{"compound": "Hg2GeSe4", "space_group": "I-4", "experiment": "optical gap 1.17 eV (at an unstated temperature, by diffuse reflectance), band gap 1.17 eV (low-temperature tetragonal)", "method": "HSE06", "theoretical minimum vertical gap between the valence and conduction bands [eV]": 1.25, "theoretical E_g^SOC [eV]": 1.12}
{"compound": "Ca12Te4O25", "space_group": "P1", "method": "HSE06", "theoretical minimum vertical gap between the valence and conduction bands [eV]": 4.64, "theoretical E_g^SOC [eV]": 4.64}
{"compound": "LiIn14RuO24", "space_group": "#2", "method": "HSE06", "theoretical minimum vertical gap between the valence and conduction bands [eV]": 2.50}
{"compound": "BaSrCuMgO2SeF", "space_group": "#129", "method": "HSE06+D3", "theoretical minimum vertical gap between the valence and conduction bands [eV]": 3.01, "ρ_calc [g/cm3]": 5.83}
{"compound": "RuReSiO8", "space_group": "#20", "method": "HSE06", "theoretical minimum vertical gap between the valence and conduction bands [eV]": 2.23, "theoretical E_g^SOC [eV]": 2.18}
{"compound": "Sn2Ge2Te2SeS", "space_group": "#26", "method": "HSE06", "theoretical minimum vertical gap between the valence and conduction bands [eV]": 0.79}
{"compound": "CaTb6PtI12", "space_group": "#148", "method": "HSE06", "remark": "4f levels left out", "theoretical minimum vertical gap between the valence and conduction bands [eV]": 1.20}
{"compound": "Ca4Al2As2Se3", "space_group": "#166", "method": "HSE06", "theoretical minimum vertical gap between the valence and conduction bands [eV]": 1.85, "theoretical E_g^SOC [eV]": 1.37}